Computed values

Task: estimate the MACE-MPA-0 (machine-learned potential) result for Co<sub>6</sub>TiCdC<sub>2</sub> [P4/mmm, no. 123].
Answer: softest optical mode frequency at q = 0 (negative if unstable) 91.51 cm^-1

Task: estimate the r2SCAN meta-GGA result for strontium aluminum niobate (Sr<sub>2</sub>AlNbO<sub>6</sub>) [P4/mmm, no. 123] (+0.75% [100] uniaxial strain) (remark: doubtful).
Answer: direction-averaged hole mass m<sub>h</sub> (harmonic mean) 1.267 mₑ

Q: What does optB88-vdW give for Ag<sub>2</sub>AuZn [Pmm2, no. 25] (remark: doubtful)?
A: The Fermi-surface average of v<sub>F</sub> is 10.68 10⁵ m/s.

Q: What does PET-OMat-S (machine-learned potential) give for InB<sub>6</sub>Sb<sub>7</sub> [R3m, no. 160] (remark: without LO-TO splitting)?
A: The highest phonon wavenumber at q = 0 (without LO–TO splitting) is 606 cm^-1.

Q: What does DFT-LDA give for SiSn [Cm]?
A: The mean density of states in a window of roughly ±0.2 eV centred on E<sub>F</sub> is 0.076 states/eV per atom.

Task: estimate the r2SCAN meta-GGA result for NiCo<sub>3</sub>Fe<sub>4</sub> [Cmmm, no. 65] (+0.75% [010] uniaxial strain).
Answer: total magnetic moment per atom 2.29 Bohr magnetons per atom

Q: What does r2SCAN+SOC give for a two-dimensional crystal of WSSe (remark: doubtful)?
A: The E<sub>vac</sub> − E<sub>CBM</sub> is 3.51 eV.

Task: estimate the rigid-ion Morse (force field) result for Sr3ZrTi2O9 [P-3m1].
Answer: bulk modulus 170 GPa

Q: What does DFT (PBEsol) give for AgNi [R-3m, no. 166]?
A: The θ<sub>D</sub>^el is 341.2 K.

Q: What does DFT (PBE) give for AlYScN<sub>3</sub> [P3m1, no. 156] (remark: without LO-TO splitting)?
A: The highest phonon wavenumber at q = 0 (without LO–TO splitting) is 647 cm^-1.

Q: What does PET-MAD-S 1.6 (machine-learned potential) give for RhPt [R-3m] (remark: without LO-TO splitting)?
A: The highest phonon wavenumber at q = 0 (without LO–TO splitting) is 229 cm^-1.

Task: estimate the PET-OMAD-S (machine-learned potential) result for Al<sub>2</sub>InSbAs<sub>2</sub> [Imm2, no. 44].
Answer: mean atomic volume 26.5 Å3/atom

Task: estimate the mBJ result for W<sub>2</sub>S<sub>3</sub>Te [Imm2, no. 44] (+1% [100] uniaxial strain).
Answer: direction-averaged hole mass m<sub>h</sub> (harmonic mean) 2.276 mₑ

Q: What does DFT (PBE) give for FePd<sub>2</sub>LiO<sub>4</sub> [C2/m, no. 12] ((010)-plane biaxial strain: +2%)?
A: The total magnetic moment per atom is 0.29 Bohr magnetons per atom.

Task: estimate the PET-OMat-S (machine-learned potential) result for iron metagermanate (FeGeO<sub>3</sub>) [C2/c, no. 15] ((001)-plane biaxial strain: -1.5%) (remark: doubtful: it relaxed to a cell whose proportions differ from the given one's by over 8%).
Answer: mean atomic volume 11.7 Å3/atom
Experiment gives unstrained FeGeO3 (C2/c) a volume of 11.36 Å³/atom (diffraction).

Q: What does MACE-MPA-0 (machine-learned potential) give for TaSc [P4/mmm, no. 123]?
A: The mean atomic volume is 20.2 Å3/atom.

Q: What does PET-OMat-S (machine-learned potential) give for TiCrN<sub>2</sub> [P4/mmm, no. 123] (under uniaxial strain of -3% in the [001] direction, other dimensions fixed)?
A: The E(ε) − E(0) is 14.14 meV per atom and the uniaxial stress σ (positive in tension) is -17.64 GPa.

Q: What does r2SCAN meta-GGA give for baddeleyite titanium dioxide (remark: doubtful: it includes the strain energy of another functional's geometry)?
A: The ΔH<sub>f</sub> is -3.33 eV per atom.
As measured, TiO2 (phase not stated) has a formation enthalpy of -912 kJ/mol (298 K).

Q: What does DFT-LDA give for Ni3Cu3In2 [R3m] (at 3 GPa)?
A: The mean atomic volume is 12.5 Å3/atom.

Task: estimate the DFT (PBEsol) result for VTi<sub>2</sub>HfO<sub>8</sub> [P-4m2, no. 115].
Answer: mean atomic volume 11.7 Å3/atom

Task: estimate the Stillinger-Weber (force field) result for Cd<sub>6</sub>S<sub>5</sub>Te [P3m1, no. 156] ((0001)-plane biaxial strain: -1.5%).
Answer: mean atomic volume 25.6 Å3/atom

Task: estimate the DFT (PBE) result for GeSi<sub>5</sub>N<sub>8</sub> [I-4, no. 82] ((110)-plane biaxial strain: +3%).
Answer: c-axis lattice parameter 6.782 Å, density 3.678 g/cm3, nearest-neighbor distance averaged over all atoms 1.775 Å, minimum first-shell coordination distance d<sub>min</sub> of Si 1.744 Å, longest Si–X distance (X = first-shell neighbor) 1.815 Å and out-of-plane strain normal to (110) -1.636 %

Q: What does r2SCAN meta-GGA give for TiGeN<sub>2</sub>O [Cc, no. 9] (shear strain of +1.5% between the [001] and [100] directions)?
A: The conduction-band effective mass is 2.13 mₑ.

Q: What does GFN1-xTB (tight binding) give for HfTi3O8 [C2/m] (remark: doubtful)?
A: The conduction-band effective mass is 1.32 mₑ.

Task: estimate the DFT (PBE) result for karrooite (MgTi2O5) [Cmcm].
Answer: direction-averaged hole mass m<sub>h</sub> (harmonic mean) 1.075 mₑ

Task: estimate the SCAN result for CrC<sub>2</sub> [P6/mmm, no. 191] (in the unit cell of CrB<sub>2</sub>).
Answer: mean density of states in a window of roughly ±0.2 eV centred on E<sub>F</sub> 0.390 states/eV per atom, Fermi-surface average of v<sub>F</sub> 5.359 10⁵ m/s, spin polarization near the Fermi level 21.43 % and largest local magnetic moment (spin contribution) 2.513 Bohr magnetons

Q: What does r2SCAN+D3(BJ)-ATM give for Zr<sub>2</sub>LaNaO<sub>6</sub> [Fm-3m, no. 225]?
A: The mean atomic volume is 13.9 Å3/atom.

Q: What does r2SCAN+rVV10 give for Sn<sub>3</sub>ZnO<sub>4</sub> [P4mm, no. 99] (remark: doubtful)?
A: The conduction-band effective mass is 0.52 mₑ.

Q: What does PBE+D3(BJ) give for CdGeS<sub>2</sub> [I4/mcm, no. 140] (+0.75% [001] uniaxial strain)?
A: The mean atomic volume is 25.1 Å3/atom.

Task: estimate the DFT (PBEsol) result for Pb2ScNbO6 [Amm2].
Answer: mean atomic volume 13.7 Å3/atom

Task: estimate the r2SCAN meta-GGA result for a two-dimensional crystal of Pb<sub>2</sub>SSe (uniaxial ΔL/L<sub>0</sub> = -2% along the in-plane direction orthogonal to a shortest lattice vector).
Answer: theoretical lowest direct bandgap 1.795 eV

Q: What does DFT (PBEsol) give for YGaAl₂N₄ [No. 156] (keeping the InGaAl₂N₄ lattice)?
A: The nearest-neighbor distance averaged over all atoms is 1.926 Å and the mean bond length between the Y site and its 4 nearest neighbours is 2.144 Å.